Calculations on Na2Mg(SO3)2·2H2O (space group P-1, no. 2) with r2SCAN+rVV10 yield a volume of 11.1 Å³ per atom.
Calculations on Sc2TiO5 (space group Cmc21) with r2SCAN+U yield a volume of 12.5 Å³ per atom.
Calculations on Nb2MoTe4 (space group P4/m, no. 83) with r2SCAN+rVV10 yield a volume of 32.1 Å³ per atom.
Calculations on VMn2C2 (space group Cmcm) with DFT (r2SCAN) yield a volume of 9.7 Å³ per atom.
Calculations on RhVS4 (space group P1, no. 1) with r2SCAN+rVV10 yield a volume of 16.6 Å³ per atom.
With r2SCAN+rVV10, we obtain for YSe2F (space group P21, no. 4) a volume of 22.2 Å³ per atom.
With r2SCAN+rVV10, we obtain for CuSnOF7 (space group P-1, no. 2) a volume of 12.2 Å³ per atom.
With DFT (r2SCAN), we obtain for MnRhAl (space group P4/mmm, no. 123) a volume of 13.8 Å³ per atom.
In the lab, K2SiF6 (Fm-3m) shows a volume of 14.47 Å³/atom (diffraction). Calculations on cubic K2SiF6 (space group Fm-3m, no. 225) with DFT (r2SCAN) yield a volume of 14.4 Å³ per atom.
With r2SCAN+rVV10, we obtain for V2OS3 (space group P-6m2, no. 187) a volume of 15.3 Å³ per atom.
Calculations on ZnZrN (space group Pbcm) with DFT (r2SCAN) yield a volume of 12.8 Å³ per atom.
In experiments on FeO (R-3m), the volume is 10.05 Å³/atom (10 K, diffraction). With r2SCAN+U, we obtain for FeO (space group I4/mmm, no. 139) a volume of 10.4 Å³ per atom.
With r2SCAN+rVV10, we obtain for ScNiAg3Bi3 (space group Pmm2) a volume of 22.2 Å³ per atom.
With r2SCAN+rVV10, we obtain for AgTiIO6 (space group P312) a volume of 12.8 Å³ per atom.
With r2SCAN+rVV10, we obtain for Cu5AlO3S (space group P-3m1, no. 164) a volume of 12.5 Å³ per atom.
Experimentally, SnSe (Fm-3m) has a volume of 27.27 Å³/atom (diffraction). With vdW-DF3-opt2, we obtain for beta-SnSe a volume of 26.6 Å³ per atom.